First-principles data

- hexagonal CuCrS2 (space group P63/mmc): MACE-MPA-0 (machine-learned potential) elastic constant C44 10.04 GPa, Poisson's ratio (Hill average) 0.359, longitudinal speed of sound in a polycrystal 5.172 km/s, transverse speed of sound in a polycrystal 2.427 km/s, elastic Debye temperature 306.8 K; vs expt.: CuCrS2 (R3m): Debye temperature = 261 K (polycrystal, from elastic constants, from pulse-echo speeds of sound at room temperature)
- Zr5Ni2Ag (space group P-4m2): GAM density of states within about 0.2 eV of the Fermi level 1.067 states/eV per atom
- cubic Re3Pt (space group Pm-3m): HSE06 density of states within about 0.2 eV of the Fermi level 0.503 states/eV per atom, mean Fermi velocity 6.923 10⁵ m/s
- RuCo3Al4 (space group P4/mmm): PET-OMat-S (machine-learned potential) volume 12.1 Å³/atom
- TaNO2F6 (space group C2/m), at 1 GPa: HSE06+D3 (remark: doubtful: two programs disagree under rev-vdW-DF2) lattice constant a 8.912 Å
- PtPdGeSi (space group P4mm): rSCAN calculated band gap 0.00 eV
- tetragonal CoCuAg (space group I4mm), at 8 gigapascals: SevenNet-0 (machine-learned potential) volume 12.8 Å³/atom
- rhombohedral Nb2IrGa3 (space group R-3m): HSEsol density of states within about 0.2 eV of the Fermi level 0.449 states/eV per atom
- orthorhombic Ag2MnGaSe4 (space group Aem2): PBEsol net moment 0.51 μB/atom
- monoclinic In2Al4PSb5 (space group Cm), -3.6% biaxial strain parallel to (001): HSE06 volume 28.0 Å³/atom
- Xe (space group Im-3m): WC (remark: doubtful) hole mass (harmonic mean over directions) 2.127 m_e
- monoclinic C7H8S (space group P21), +3.6% biaxial strain parallel to (010): r2SCAN+D3(BJ) mean electron mass 1.36 m_e
- cubic LiTbNiSn (space group F-43m): PBEsol volume 17.0 Å³/atom
- orthorhombic PdAu5Cu4 (space group Cmmm): r2SCAN density of states within about 0.2 eV of the Fermi level 0.260 states/eV per atom, shear modulus (Hill average) 40.08 GPa, Young's modulus (Hill average) 110.9 GPa, Poisson's ratio (Hill average) 0.384, longitudinal speed of sound in a polycrystal 3.757 km/s, transverse speed of sound in a polycrystal 1.633 km/s
- monoclinic PtAg5 (space group C2/m): optPBE-vdW energy of formation -0.01 eV/atom
- orthorhombic PdO2F (space group C2221), +1.5% biaxial strain parallel to (010): OFR2 calculated band gap 0.00 eV
- monoclinic SnMo2S8 (space group C2/m): LDA density of states within about 0.4 eV of the Fermi level 0.439 states/eV per atom
- orthorhombic BeSiN2 (space group Pna21), -0.5% biaxial strain in the (010) plane: LDA mean electron mass 0.47 m_e
- Y2CAt2 (space group P-3m1), on the lattice of In2CAt2: HSE06+D3(BJ) calculated smallest direct gap 1.415 eV
- tetragonal MnCo2Al5 (space group I4/mmm): SOGGA density of states within about 0.2 eV of the Fermi level 0.417 states/eV per atom, spin polarisation near the Fermi level 37.41 %, largest spin moment on one atom 2.130 μB, magnetocrystalline anisotropy (positive for an easy axis) 0.002 meV/atom, magnetocrystalline anisotropy per volume (positive for an easy axis) 0.025 MJ/m³, orbital moment of the most magnetic element 0.010 μB
- KTlBa2Br6 (space group R3): HSE06 calculated band gap 5.24 eV
- monoclinic Mg4MnCd3S4Te4 (space group Cm), uniaxial strain ∥ [010]: +4.5%: PBEsol+DMFT largest lasting moment of a d shell in the paramagnet 4.829 μB, largest instantaneous moment of a d shell 4.847 μB
- orthorhombic TiPt3Au2 (space group Cmmm): LDA density of states within about 0.2 eV of the Fermi level 0.502 states/eV per atom
- orthorhombic ordered In0.25Sc0.75N (space group Imm2): PBEsol mean electron mass 0.61 m_e
- anatase (TiO2): PBEsol mean electron mass 0.56 m_e; vs expt.: electron mass = 1 m_e (anatase, single crystal)
- rhombohedral Mg2ScVO6 (space group R3): r2SCAN mean electron mass 3.67 m_e
- rhombohedral ordered AlAs0.75Sb0.25 (space group R3m), uniaxial strain ∥ [0001]: +2%: LAK (remark: doubtful) mean electron mass 0.35 m_e
- tetragonal MgZnC (space group P4222): r2SCAN energy of formation 0.33 eV/atom
- trigonal FeMnCo2Pd8 (space group P-31m): MACE-MPA-0 (machine-learned potential) energy of formation -0.03 eV/atom
- orthorhombic MnPd2 (space group Pnma): LDA density of states within about 0.4 eV of the Fermi level 0.559 states/eV per atom, largest spin moment on one atom 3.834 μB; vs expt.: ordered moment = 4 μB (orthorhombic, powder, for Mn, sample with 32 at% Mn, neutron diffraction)
- La6O6SeS2 (space group P-31m): HSE06 calculated smallest direct gap 3.984 eV
- cubic ScAgNiGa (space group F-43m): TM (remark: doubtful: it includes the strain energy of another functional's geometry) energy of formation -0.36 eV/atom